First-principles data

With GW (G₀W₀@PBE), we obtain for zinc-blende CuBr (under 0.5 GPa) a calculated band-gap energy of 1.3 eV. Measurements on CuBr (F-43m) at ambient pressure find a band gap of 3.08 eV (direct).

Calculations on Cu2TaHf [P-6m2] with PET-OMAD-S (machine-learned potential) yield a lowest ω_opt(Γ) (< 0 if imaginary) of 47.53 1/cm.

Calculations on ScPd3 [Pm-3m] (on the lattice of TiPd3) with AM05 yield a DOS near E_F (about ±0.2 eV) of 0.682 states/eV per atom and an average v_F of 3.724 10⁵ m/s.

Calculations on B1 SrO with PBEsol yield a longitudinal sound speed in the polycrystalline material of 5.829 km/s, an aggregate shear-wave velocity V_S of 3.416 km/s and a Debye temperature from elastic constants of 440.2 K. When it is measured, the longitudinal speed of sound is 5.77 km/s (rock salt, polycrystal), the transverse speed of sound is 3.43 km/s (rock salt, polycrystal) and the Debye temperature is 438.1 K (rock salt, 298 K, from elastic constants, Hill average of single-crystal elastic constants, ultrasonic pulse).

With LDA, we obtain for β′-ZnCu a DOS near E_F (about ±0.2 eV) of 0.244 states/eV per atom and an average v_F of 13.60 10⁵ m/s.

Calculations on SiGe [P-6m2] (biaxially strained by -1.2% in the (10-10) plane) with BLYP yield an atomic volume of 23 Å³ per atom.

With rev-vdW-DF2, we obtain for B2 RhAl [Pm-3m] (at 6 GPa) a DOS near E_F (about ±0.2 eV) of 0.247 states/eV per atom and an average v_F of 5.707 10⁵ m/s.

With r2SCAN, we obtain for tetragonal LaC2 [I4/mmm] an atomic volume of 17 Å³ per atom. When LaC2 (I4/mmm) is measured, the volume is 16.95 Å³/atom (diffraction).

Calculations on TiSiO4 [I-4] (fixed GeSiO4 cell) with LDA+U (remark: doubtful) yield a hole effective mass (harmonic mean over directions) of 4.499 m_e.

With r2SCAN, we obtain for NbZrHf2N4 [I-4m2] (remark: without LO-TO splitting) a maximum zone-center phonon frequency (no LO-TO splitting) of 532 1/cm.

With PET-OMat-S (machine-learned potential), we obtain for Rh2AgNi [I4/mmm] a G_Hill of 60.85 GPa, a VRH Young's modulus of 163.4 GPa, an elastic stiffness coefficient c11 of 225.3 GPa, an elastic stiffness coefficient c12 of 164.7 GPa, an elastic stiffness coefficient c13 of 139.9 GPa and an elastic stiffness coefficient c33 of 219.5 GPa.

Calculations on InTiN2 [P4/mmm] (SL with (m, n) = (1, 1)) with PBEsol yield a bulk modulus K of 216 GPa.

With LDA, we obtain for Al2GaN3 [I4/mmm] (ε_biax = -2.25% in the (100) plane, all other strains zero) (remark: doubtful) a hole effective mass (harmonic mean over directions) of 0.687 m_e.

With PBE, we obtain for Mo2W [I4/mmm] an atomic volume of 16 Å³ per atom.

With LDA, we obtain for ZnMgK2F6 [Fm-3m] a static k value of 8.

With revTPSS, we obtain for 3C-SiC [F-43m] (-1.2% biaxial strain in the (001) plane) an atomic volume of 10 Å³ per atom. In experiments on unstrained SiC (F-43m), the volume is 10.35 Å³/atom (diffraction).

Calculations on rock-salt BiSc [Fm-3m] with PBEsol yield a lattice parameter along the a axis of 5.943 Å, a density of 8.034 g/cc, a mean distance to the closest neighbouring atom of 2.972 Å and an average bond length from Bi to its 6 closest atoms of 2.972 Å. Measurements on it find a = 5.95 Å (NaCl type).

With PBEsol, we obtain for CaC2-type BaO2 (ε_biax = +2.4% in the (001) plane, all other strains zero) a lowest ω_opt(Γ) (< 0 if imaginary) of 94.56 1/cm.

Calculations on AuCs [Pm-3m] with r2SCAN yield a m_e* of 0.24 m_e.

Calculations on GaAlP2 [P-4m2] with LDA yield a mixing enthalpy with respect to F-43m GaP and F-43m AlP of 4.571 meV per atom.

With PBEsol, we obtain for Zn2CaAs2 [P-3m1] (under 6 GPa) a m_e* of 0.29 m_e.

With r2SCAN, we obtain for Nb2TaN3 [P-62m] (remark: doubtful) a DOS near E_F (about ±0.2 eV) of 0.051 states/eV per atom.

Calculations on K2Te [Fm-3m] with PET-OMAD-S (machine-learned potential) yield an atomic volume of 44 Å³ per atom. Experiment gives K2Te (Fm-3m) a volume of 45.15 Å³/atom (diffraction).

With PBE0, we obtain for hexagonal Li3P [P63/mmc] (+1% biaxial strain in the (0001) plane) a calculated band-gap energy of 2.0 eV.

With PBEsol, we obtain for L12 LaSn3 [Pm-3m] an atomic volume of 27 Å³ per atom. In experiments on it, the volume is 27.34 Å³/atom (diffraction).

With PBEsol, we obtain for ZnO [F-43m] a bulk modulus K of 145 GPa. Experimentally, ZnO (4-coordinated) has a bulk modulus of 142.6 GPa.

With PBE+D3, we obtain for fluorite-type SrCl2 (-4.5% axial strain in the [111] direction) a calculated direct band gap of 5.518 eV. In the lab, unstrained SrCl2 (Fm-3m) shows a band gap of 7.5 eV (Cl K and L2).

With rigid-ion Morse (force field), we obtain for Cu2O [Pn-3m] an atomic volume of 13 Å³ per atom. In experiments on it, the volume is 12.96 Å³/atom (diffraction).

Calculations on IrLaSi3 [I4mm] (biaxially strained by +1% in the (001) plane) with PET-OMat-S (machine-learned potential) yield an elastic strain energy of 2.273 meV per atom and an average in-plane stress (tensile positive) of 1.827 GPa.

With PBEsol, we obtain for Mo2GeSi [Fm-3m] a density of 8.511 g/cc, a mean distance to the closest neighbouring atom of 2.647 Å, a lattice parameter along the a axis of 6.112 Å and an average nearest-neighbor distance at the 8-coordinate Mo site of 2.647 Å.

With EAM (force field), we obtain for Au [Fm-3m] (-1.5% biaxial strain in the (110) plane) an atomic volume of 17 Å³ per atom. Experimentally, unstrained Au (Fm-3m) has a volume of 16.88 Å³/atom (293 K, diffraction).

With PBE, we obtain for Al (biaxially strained by -0.8% in the (111) plane) a DOS near E_F (about ±0.2 eV) of 0.389 states/eV per atom, an average v_F of 14.99 10⁵ m/s, a polarization-averaged intraband plasma energy of 12.40 eV, an ab-plane unscreened plasma frequency of 12.31 eV, an unscreened plasma frequency along c of 12.59 eV and a bulk resistivity × MFP, directional mean of 5.064 10⁻¹⁶ Ω m². In the lab, unstrained Al (Fm-3m) shows a plasma energy of 12.3 eV (Drude fit to optical data), a plasma energy of 15.1 eV (Drude plasma energy), a plasma energy of 14.8 eV and a product of resistivity and mean free path of 7.6 10⁻¹⁶ Ω m² (single crystal, by Fuchs' model, residual resistivity against thickness).